| crystal | space group | system | theory | remark | result | experiment |
|---|---|---|---|---|---|---|
| Na$_6$OS$_2$ | P-3m1, No. 164 | - | PBEsol | - | elastic stiffness constant C$_{13}$ 23.67 GPa; elastic stiffness constant C$_{33}$ 60.20 GPa; elastic stiffness constant C$_{44}$ 25.55 GPa; Hill-averaged Poisson ratio 0.232; longitudinal sound speed in the polycrystalline material 5.389 km/s; transverse wave speed c$_T$ in a polycrystalline solid 3.182 km/s | - |
| L12 TaCo$_3$ | Pm-3m, No. 221 | biaxial ε$_∥$ = +2.4%, (111) plane | mBEEF | - | volume per atom 11.8 A^3/atom | unstrained TaCo3 (Pm-3m): volume = 12.36 Å³/atom (diffraction) |
| BaSnSSe | Pmm2, No. 25 | - | r2SCAN | - | conduction-band effective mass 0.45 m₀ | - |
| Co$_4$Ni$_2$AlIn$_5$ | I4/mmm, No. 139 | - | r2SCAN | doubtful: the cells may be in different spin or electronic states, so their differences needn't come from the stated change | volume per atom 14.3 A^3/atom | - |
| BaCdIn$_3$ | I-4m2, No. 119 | - | HISS | - | calculated band-gap energy 0.00 eV | - |
| Rh$_3$Al$_5$ | Cmm2, No. 35 | - | PBEsol | - | DOS within ~0.2 eV of E$_F$ 0.421 states/eV per atom | - |
| zinc tin antimonide | I-42d, No. 122 | biaxial ε$_∥$ = +1.2%, (001) plane | PBEsol | without LO-TO splitting | highest-frequency Γ mode without LO–TO splitting 198 cm^-1 | - |
| PbCdSn$_2$Se$_4$ | C2/m, No. 12 | - | HSE06 | - | calculated band-gap energy 0.77 eV | - |
| HfNi$_2$Cu | P4/mmm, No. 123 | - | r2SCAN | - | calculated band-gap energy 0.00 eV | - |
| titanium | P6/mmm, No. 191 | +1.5% axial strain in the [0001] direction | GFN1-xTB (tight binding) | - | volume per atom 18.4 A^3/atom | unstrained Ti (P63/mmc): volume = 17.64 Å³/atom (diffraction) |
| ordered Mo$_{0.75}$W$_{0.25}$O$_3$ | Cm, No. 8 | biaxial ε$_∥$ = -1.2%, (001) plane | PBEsol | - | total energy per atom referenced to zero strain 2.355 meV/atom; average of the two in-plane principal stresses (tension taken as positive) -2.374 GPa | - |
| SbSO$_3$F | P2$_1$/m, No. 11 | - | N12 | - | m$_h$* (harmonic average over directions) 1.814 m₀ | - |
| Ta$_2$NbSnS$_8$ | Pmm2, No. 25 | - | HSE06+D3(BJ) | - | calculated band-gap energy 0.00 eV | - |
| ZnPbSn$_2$S$_2$Se$_2$ | P2/m, No. 10 | - | PBEsol | - | bulk modulus B 53 GPa | - |
| CaZn$_4$S$_5$ | I-4m2, No. 119 | at the lattice parameters of CaZn$_4$Se$_5$ | r2SCAN | - | calculated band-gap energy 2.06 eV | - |
| In$_4$AlPSb$_4$ | I-4m2, No. 119 | - | TASK | - | conduction-band effective mass 0.06 m₀ | - |
| In$_2$GaAlSb$_2$AsP | Cm, No. 8 | - | PBEsol | doubtful: the gap is so narrow that the bands may be inverted | conduction-band effective mass 0.03 m₀ | - |
| MgZnHfTiN4 | P2/m | -1.2% biaxial strain in the (001) plane | B1WC | - | calculated band-gap energy 1.76 eV | - |
| RbLiZnF6 | P312 | -0.75% uniaxial strain along [0001] | r2SCAN | - | wavenumber of the lowest-lying optical phonon at the Brillouin zone centre (negative if imaginary) 62.57 cm^-1 | - |
| tetragonal PbTiO3 | P4mm | +4.5% biaxial strain in the (110) plane | PBEsol | - | volume per atom 13.6 A^3/atom | unstrained PbTiO3 (P4mm): volume = 12.66 Å³/atom (90 K, diffraction) |
| Mg$_3$CdTeS$_3$ | R3m, No. 160 | - | r2SCAN | - | wavenumber of the lowest-lying optical phonon at the Brillouin zone centre (negative if imaginary) 64.79 cm^-1; ε$_∞$ (isotropic average) 4.548; directionally averaged long-wavelength refractive index 2.133; refractive index difference n$_e$ − n$_o$ 0.025 | - |
| lead(IV) chloride | C2/c, No. 15 | at p = 3 GPa | r2SCAN+D3(BJ) | - | a 11.41 Å; unit cell dimension b 5.012 Å; lattice parameter c 9.859 Å; calculated density 4.573 g/cm^3; mean nearest-neighbor separation 2.391 Å | - |
| ordered Mg$_{0.4}$Zn$_{0.6}$Se | R3m, No. 160 | - | r2SCAN | - | static dielectric constant 8.3 | - |
| Pd$_5$AuAg$_2$ | P2/m, No. 10 | - | r2SCAN | without LO-TO splitting | highest-frequency Γ mode without LO–TO splitting 205 cm^-1 | - |